First-principles data

Compound  Space group  System  measured  Functional  Mean atomic volume [Å³/atom]
BC8 Si  -  under uniaxial strain of +3.6% in the [001] direction  unstrained Si (Ia-3): volume = 18.26 Å³/atom (diffraction)  r2SCAN  18.8
rhombohedral Y$_2$LaB$_6$  R$\bar{3}$m, rhombohedral  +3% (0001) biaxial strain  -  PET-OMat-S (machine-learned potential)  13.2
orthorhombic ZrSeTe  I2$_1$2$_1$2$_1$, orthorhombic  -  -  PBEsol  34.2
tetragonal Hg$_3$CdTe$_4$  I$\bar{4}$2m, tetragonal  -1% (100) biaxial strain  -  HISS+SOC  34.0
Au2ZnSiS4  Pc  -  -  r2SCAN  22.2
orthorhombic AlCuSSe  I2$_1$2$_1$2$_1$, orthorhombic  +2% (010) biaxial strain  -  SevenNet-l3i5 (machine-learned potential)  20.7
rhombohedral Fe$_3$Si$_2$  R$\bar{3}$m, rhombohedral  -2.25% (0001) biaxial strain  -  PET-OMat-S (machine-learned potential)  12.1
Rb2ZrI3Br3  R-3m  -  -  PBEsol  38.1
rhombohedral GaZr$_2$B  R$\bar{3}$m, rhombohedral  -  -  HSE06  17.7
Cu6Si  R-3m  -  -  r²SCAN+rVV10  11.4
monoclinic CdZnMg$_4$O$_6$  C2, monoclinic  under uniaxial strain of +2% in the [010] direction  -  HSE06  10.2
rock-salt LaSb  Fm-3m  -  volume = 33.93 Å³/atom (diffraction)  BEEF-vdW  35.6